When Pt4AuZn10 [No. 166] is calculated with r²SCAN, the mean Bader atomic volume of platinum is 23.9 Å3, the mean Bader atomic volume of gold is 24.6 Å3 and the mean Bader atomic volume of zinc is 14.0 Å3. When Sc3Hf2In3 [No. 71] is calculated with r²SCAN, the mean Bader atomic volume of scandium is 13.3 Å3, the mean Bader atomic volume of hafnium is 23.1 Å3 and the mean Bader atomic volume of indium is 31.0 Å3. We ran r²SCAN on CaY3Mg2 [P4/mmm] and found that its Y 4d orbital occupancy per atom is 2.4 and its Y 4d-band center vs. E_F (occupied states) is -0.90 eV. When Ta6V7 [No. 166] is calculated with r²SCAN, the σ_abs/V for a small spherical nanoparticle in water at λ = 400–700 nm is 9.8 μm²/μm³ and the σ_abs/V for a small spherical nanoparticle in water at λ = 700–1350 nm is 3.2 μm²/μm³. We ran HSE06 on VPO4·H2O [C2/c] and found that its calculated bandgap energy is 3.35 eV. We ran r²SCAN on Y2Cu6Zn [P-3m1] and found that its average interband contribution to Im(ε) in the 800–2500 nm range is 50. When HfRhPdAu [No. 47] is calculated with r²SCAN, the plasma frequency ω_p is 2.52 eV, the root-mean-square Fermi velocity is 5.41 ×10⁵ m/s, the ρ·λ is 52.2 ×10⁻¹⁶ Ω m², the minimum unscreened plasma frequency is 2.46 eV, the maximum Drude plasma frequency is 2.60 eV and the ρ × λ (best axis) is 49.7 ×10⁻¹⁶ Ω m². When gamma2-Mn5Al8 [R3m] is calculated with r²SCAN, the volume scaling exponent of the magnetic moment is 1.34 and the bulk modulus under hydrostatic loading is 86.5 GPa. We ran HSE06 on NiGeTe [Pmn21] and found that its calculated energy gap including spin-orbit interaction is 0.00 eV. We ran r2SCAN+rVV10 on K2SrPaSe4 [No. 10] and found that its CBM effective mass is 6.30 mₑ. When strontium orthostannate [No. 55] is calculated with r2SCAN+SOC, the electronic band gap at the r2SCAN+SOC level is 3.10 eV. Measurements on Sr2SnO4 (Cmce) find an optical gap of 4.6 eV (roughly, at an unstated temperature, by optical absorption). We ran r2SCAN+U on MgCrV(PO4)2F2 [No. 2] and found that its Cr 3d orbital occupancy per atom is 4.0, its occupied Cr 3d band center relative to the valence band maximum is -3.59 eV, its V 3d orbital occupancy per atom is 3.0, its occupied V 3d band center relative to the valence band maximum is -2.20 eV, its P 3p orbital occupancy per atom is 1.0 and its occupied P 3p band center relative to the valence band maximum is -6.51 eV.